r2SCAN predicts that ordered In0.5Al0.5P0.5Sb0.5(11-20) surface (R3m, #160) (film thickness 8.5 Å) has a surface formation energy of 0.63 J m⁻².
PBEsol predicts that Ge(311) surface (H-capped slab of thickness 3.5 Å) has an electron affinity (EA) of 3.00 eV.
HSE06@PBE gives Ge3Si3P4As2 (Cm, #8) a calculated minimum direct energy gap of 0.997 eV.
r2SCAN predicts that chalcopyrite MgSiAs2 (I-42d) has a lattice parameter a of 5.914 Å and a unit-cell edge length c of 10.69 Å. Experimentally, MgSiAs2 (I-42d) has a = 5.908, c = 10.6 Å.
r2SCAN+D3(BJ) predicts that a neutral single vacancy in trigonal Te (27-atom supercell) has an average outward relaxation of the first-neighbor shell around the defect of -0.344 Å and a displacement d_max of the most displaced host atom of 0.375 Å.
r2SCAN+D3(BJ) predicts that ordered InP0.5As0.5(11-20) surface (R3m, #160) (film thickness 8.6 Å) has an E_vac − E_VBM of 5.32 eV.
PW91 gives ordered Sc0.6Ga0.4N(100) surface (C2/m, #12) (film thickness 4.5 Å) (remark: doubtful: it includes the strain energy of another functional's geometry) a surface formation energy of 2.91 J m⁻².
r2SCAN predicts that the (100) face of SrCu2Sb2 (strontium copper antimonide) (P4/nmm, #129) (film thickness 6.8 Å) (remark: doubtful: it includes the strain energy of another functional's geometry) has a surface formation energy of 0.61 J m⁻².
r2SCAN predicts that the (010) face of Ru2Pt intermetallic (Immm, #71) (film thickness 7.6 Å) has a surface formation energy of 3.07 J m⁻².
PET-OMat-S (machine-learned potential) gives the (100) face of MnNbO4 (manganese niobium oxide) (I-4m2, #119) (film thickness 3.9 Å) a surface formation energy of 0.29 J m⁻².
PBE gives a sulfur atom occupying a selenium lattice site in Cu3SbSe4 (I-42m, #121) (1-in-16 replacement) a substitution energy E_sub of -0.09 eV.
PBEsol gives ZrMoIr2Si2 (zirconium molybdenum iridium silicide) (Pmn21, #31) a DOS within ~0.4 eV of E_F of 0.563 states/eV per atom.
PBEsol predicts that the (001) face of TaSi2 (tantalum silicide) (I4/mmm, #139) (film thickness 4.1 Å) has a DOS at the Fermi level of 0.852 states/eV per atom.
LDA predicts that β-TaNO has a lattice parameter a of 4.929 Å, a b-axis length of 5.003 Å, a unit-cell edge length c of 5.150 Å, a mass per unit volume of 11.20 g/cc, an average nearest-neighbor distance of 2.014 Å and a β angle of the conventional unit cell of 99.88 deg. Experimentally, it has a = 4.967, b = 5.035, c = 5.183 Å (baddeleyite (monoclinic), 300 K, powder XRD, on the paper's own axes).
r2SCAN predicts that cubic ZrN has a DOS within ~0.2 eV of E_F of 0.323 states/eV per atom and a ⟨v_F⟩ of 10.47 10⁵ m/s.
PBEsol predicts that TlCsP2S6(100) surface (Imm2, #44) (film thickness 10.6 Å) has an electron affinity (EA) of 4.12 eV.